Compound  Symmetry  System  Method  Remark  Result  measured
NbO6ScSr2  #38  +1.5% biaxial strain in the (010) plane  WC  -  effective mass of electrons 1.12 m₀  -
BiNa2O6Sb  #146  -  MACE-MPA-0 (machine-learned potential)  -  ΔEf -1.6 eV atom⁻¹  -
ordered In0.5Ga0.5Se  #160  on the lattice of InGaS2  PBE+D3(BJ)  -  lowest optical-branch frequency at the BZ center (negative for an imaginary mode) 45.80 cm-1  -
Mn2Ti2VZn3  #38  +3% biaxial strain in the (001) plane, other dimensions held  MACE-MPA-0 (machine-learned potential)  -  strain energy per atom 16.47 meV atom⁻¹; average in-plane stress (σxx + σyy)/2 (tensile > 0) 5.797 GPa  -
BaCuO3Sr  #44  -2.25% biaxial strain in the (001) plane  PBEsol  -  distance from oxygen to the furthest atom in its first coordination sphere 1.975 Å; out-of-plane strain normal to (001) 1.639 %  -
AlN5Sc3Y  #44  +2.4% biaxial strain in the (010) plane  PBEsol  -  volume 12 Å³ per atom  -
CdSnSSe  Pmm2  -  PET-OMAD-S (machine-learned potential)  without LO-TO splitting  maximum zone-center phonon frequency (no LO-TO splitting) 160 cm-1  -
MgCoTi2O6  R3  +2.4% uniaxial strain along [1-100]  PBE  -  c 13.93 Å; ρ 4.320 g/cm3; mean distance to the closest neighbouring atom 1.917 Å; shortest O–neighbor distance in the first coordination shell 1.874 Å; distance from oxygen to the furthest atom in its first coordination sphere 2.238 Å; mean strain normal to the load axis -0.767 %  -
ordered Ga0.5Al0.5N  #6  -  PBEsol  -  a 5.067 Å; lattice parameter b 2.925 Å; c 7.168 Å; ρ 5.848 g/cm3; mean distance to the closest neighbouring atom 2.051 Å; conventional unit cell angle β 90.00 °  -
BMnO3  #167  -  PBE  -  volume 9 Å³ per atom  -
Al2Mo3Nb3  #155  -1% biaxial strain in the (0001) plane  PBE  -  DOS within ~0.2 eV of EF 0.951 states/eV per atom; strain energy per atom 3.047 meV atom⁻¹; average in-plane stress (σxx + σyy)/2 (tensile > 0) -2.936 GPa  -
cubic LaAlO3  Pm-3m  -  GW (G0W0 from PBE)  -  calculated VBM–CBM gap 4.6 eV  LaAlO3 (phase not stated): band gap = 5.8 eV
Al9HgMnMo  #187  -  r2SCAN  -  DOS within ~0.4 eV of EF 0.543 states/eV per atom  -
Mg2SeTe3Zn2  #25  +3.6% shear strain between [001] and [010]  PET-MAD-S 1.6 (machine-learned potential)  without LO-TO splitting  maximum zone-center phonon frequency (no LO-TO splitting) 286 cm-1  -
Au3ClCsSb  #156  -  PBE  without LO-TO splitting  maximum zone-center phonon frequency (no LO-TO splitting) 209 cm-1  -
RuIrNiSi6  I4mm  at 4.5 GPa  r2SCAN  -  DOS within ~0.2 eV of EF 0.387 states/eV per atom  -
La2YLuO6  P3m1  -  HSE06@PBE  doubtful  calculated VBM–CBM gap 5.6 eV  -
Ga6N5P  Cm  +3% biaxial strain in the (001) plane  PBE  -  strain energy per atom 19.08 meV atom⁻¹; average in-plane stress (σxx + σyy)/2 (tensile > 0) 7.543 GPa  -
CdGe2O7Sn  #5  -2.4% biaxial strain in the (001) plane  MACE-MPA-0+D3(BJ) (machine-learned potential)  -  volume 13 Å³ per atom  -
Se  #152  -  HSE06  -  calculated VBM–CBM gap 1.1 eV  band gap = 1.79 eV
TaW4  #166  -  SCAN  -  volume 16 Å³ per atom  -
RbSn2P3O12  R-3  +0.8% uniaxial strain along [0001]  r2SCAN  -  volume 13 Å³ per atom  unstrained RbSn2P3O12 (R-3): volume = 13.39 Å³/atom (293 K, diffraction)
Au2Zn  #227  -  r2SCAN  -  DOS within ~0.2 eV of EF 0.327 states/eV per atom  -
OTl2  -  nanosheet  PBE+SOC  -  IP 4.6 eV  -
Si4Ta5TiZr2  #35  -  MACE-MPA-0 (machine-learned potential)  -  bulk modulus 185 GPa  -
CGe2Pb2Sn  #119  -  r2SCAN+rVV10  doubtful: it includes the strain energy of another functional's geometry  ΔEf 0.7 eV atom⁻¹  -
Ga6Ir6Mg  #191  at 8 GPa  PBEsol  -  a 5.330 Å; c 7.955 Å; ρ 13.54 g/cm3; mean distance to the closest neighbouring atom 2.517 Å; shortest Ir–neighbor distance in the first coordination shell 2.497 Å; distance from iridium to the furthest atom in its first coordination sphere 2.776 Å  -
Ga2TeSe  P-6m2  P-6m2 order with 35% unlike pairs  PBE0@PBE  -  calculated VBM–CBM gap 1.2 eV  GaTe0.5Se0.5 (alloy, monoclinic, C2/m): band gap = 1.8 eV (nanostructure, photoluminescence)
MgP2Sn  #160  -  HSE06  -  calculated VBM–CBM gap 0.4 eV  -
ordered In0.25Sc0.75N  #59  -  r2SCAN+rVV10  -  calculated VBM–CBM gap 1.7 eV  -
RbTlMg2F6  P4/mmm  -  PET-MAD-S 1.6 (machine-learned potential)  -  single-crystal elastic constant C44 49.19 GPa; Voigt-Reuss-Hill Poisson ratio ν_VRH 0.233; longitudinal wave velocity of the polycrystalline aggregate 4.886 km/s; transverse elastic wave velocity in the polycrystal 2.882 km/s; elastic Debye temperature θD 400.0 K  -
As2Ga3P  #186  -  revPBE  -  volume 23 Å³ per atom  -